Computed values

Formula  Space group  System  Theory  Result  measured
TeS3  R-3c, #167  -  PBEsol  volume per atom 20.1 Å3/atom  -
fluorite-type platinum dialuminide  Fm-3m, #225  -  PBEsol  a 5.897 Å; theoretical density 8.067 g/cc; average nearest-neighbor distance 2.553 Å; shortest bond length from Pt to its first coordination sphere 2.553 Å; longest Pt–X distance (X = first-shell neighbor) 2.553 Å  a = 5.923 Å (polycrystal, XRD), density = 7.963 g/cm³ (X-ray)
GaBAs2  R3m  +3% uniaxial strain along [0001], other dimensions held  PBEsol  average nearest-neighbor distance 2.203 Å; shortest bond length from B to its first coordination sphere 2.100 Å; longest B–X distance (X = first-shell neighbor) 2.234 Å  -
hcp lithium metal  P6_3/mmc, #194  +1.5% uniaxial strain along [0001]  r2SCAN  basal-plane resistivity due to electron-phonon scattering at 300 K 8.688 micro-ohm cm; c-axis electron-phonon resistivity at 300 K 9.268 micro-ohm cm; electron-phonon coupling strength λ 0.351; electronic mean free path ℓ at 300 K 11.91 nm  unstrained Li (Im-3m): resistivity = 8.55 μΩ cm (DC); unstrained Li (bcc, Im-3m): resistivity = 8.55 μΩ cm (273 K); unstrained Li (phase not stated): electron–phonon coupling constant = 0.4 (recommended thermodynamic lambda)